Calculated properties

Crystal & Space group & System & Functional & Calculated band gap [eV] & experiment \\
\hline
Ga3AlN3P & #8 & - & r2SCAN+rVV10 & 0.4 & - \\
Y3Ru & #62 & (010) surface plane, 13.6 Å film & PBEsol & 0.0 & - \\
B3 aluminum phosphide & - & - & PBE0@PBE & 2.9 & band gap = 2.45 eV (300 K, indirect) \\
PaSO & #216 & - & HSE06 & 0.0 & - \\
In2Ga2S3Te & #8 & atomically thin sheet, 1 layer & HSE06@PBE & 1.9 & - \\
InAlN2 & P3m1 & (11-20) surface, 5.0 Å film & HSE06@PBE & 1.7 & Al0.5In0.5N (alloy, wurtzite, P63mc): optical gap = 2.56 eV (film, sputtered on sapphire, degenerate n-type 10^20-10^21 cm-3, Burstein-Moss shifted) \\
hafnon (hafnium silicate) & - & (110) surface plane, 4.7 Å film & HSE06@PBE & 5.7 & bulk HfSiO4 (amorphous): band gap = 6.0 eV \\
PtPd & #141 & (110) surface plane, 5.6 Å film & rev-vdW-DF2 & 0.0 & - \\
Na3AsS4 & I-43m & (001) surface, 17.5 Å film & HSE06@PBE & 2.7 & - \\
low cristobalite (silica) & - & - & r²SCAN & 6.3 & SiO2 (phase not stated): band gap = 9.0 eV (300 K) \\
α-bismuth selenide & - & atomically thin sheet, 2 layers & PBE & 0.5 & Bi2Se3 (tetradymite-type, 6 quintuple layers, R-3m): optical gap = 0.5 eV (few layers, film, 6 layers, optical absorption) \\
B1 zirconium carbide & - & (110) surface plane, 8.3 Å film & PBEsol & 0.0 & - \\